At the r2SCAN level, the vanadium tungsten oxide V6WO14 (P42/mnm, no. 136) shows a bulk modulus B of 235 GPa.
According to r2SCAN, the titanium tantalum nitride TiTaN3 (R-3, no. 148) has a bulk modulus B of 267 GPa.
At the r2SCAN level, ThCN (C2/m, no. 12) shows a bulk modulus B of 106 GPa.
According to r2SCAN, the potassium tungsten nitride K2W7N12 (P-31m, no. 162) has a bulk modulus B of 176 GPa.
At the r2SCAN+rVV10 level, the Ac-Mg-Ir compound Ac3MgIr (Cmcm, no. 63) shows a bulk modulus B of 31 GPa.
According to r2SCAN, B82-AlZr2 (P63/mmc, no. 194) has a bulk modulus B of 107 GPa.
According to r2SCAN+rVV10, the cesium yttrium nitride CsY30N30 (C2/m, no. 12) has a bulk modulus B of 157 GPa.
According to r2SCAN+rVV10, In2MgK2Cs2As4 (C2/m, no. 12) has a bulk modulus B of 23 GPa.
At the r2SCAN+rVV10 level, Pa2ThKO3N3 (C2/m, no. 12) shows a bulk modulus B of 83 GPa.
According to r2SCAN+D4, HfPo2 (P63mc) has a bulk modulus B of 23 GPa.
At the r2SCAN+rVV10 level, SnSe (R3m) shows a bulk modulus B of 40 GPa. When SnSe (GeS-type orthorhombic (Phase I), Pnma) is measured, the bulk modulus is 39.8 GPa (powder, 300 K, EOS fit to synchrotron XRD P-V data).
According to PBEsol, the tungsten nickel germanide WNi12Ge3 (Im-3m, no. 229) has a bulk modulus B of 228 GPa.
According to r2SCAN+rVV10, the mercury zinc oxide HgZn6O7 (C2, no. 5) has a bulk modulus B of 118 GPa.
At the r2SCAN+rVV10 level, the lead indium oxide PbIn2O4 (Pnma, no. 62) shows a bulk modulus B of 149 GPa.
At the r2SCAN level, the scandium hafnium niobium carbide ScHfNb2C4 (P2/m, no. 10) shows a bulk modulus B of 259 GPa.
According to r2SCAN, the sodium yttrium sulfide NaY2S3 (P-3m1, no. 164) has a bulk modulus B of 60 GPa.
According to r2SCAN+U, Ti13Ca14H4O38 (Pm, no. 6) has a bulk modulus B of 152 GPa.
At the r2SCAN level, the bismuth platinum telluride BiPtTe (P-3m1, no. 164) shows a bulk modulus B of 41 GPa.
According to r2SCAN+rVV10, RbCsC2O4 (P21/c, no. 14) has a bulk modulus B of 28 GPa.
According to r2SCAN, Ti4Hf8ScMg3N16 (I4/mmm, no. 139) has a bulk modulus B of 254 GPa.
At the r2SCAN level, Co3Cu4 (I4/mmm) shows a bulk modulus B of 180 GPa.
At the r2SCAN+rVV10 level, the lithium iridium telluride LiIr2Te4 (R-3m, no. 166) shows a bulk modulus B of 55 GPa.
At the r2SCAN+rVV10 level, NaTi3VO3 (R3m) shows a bulk modulus B of 154 GPa.
According to r2SCAN, the Sc-Hf-Ta-Os compound Sc5Hf2Ta3Os10 (Immm, no. 71) has a bulk modulus B of 233 GPa.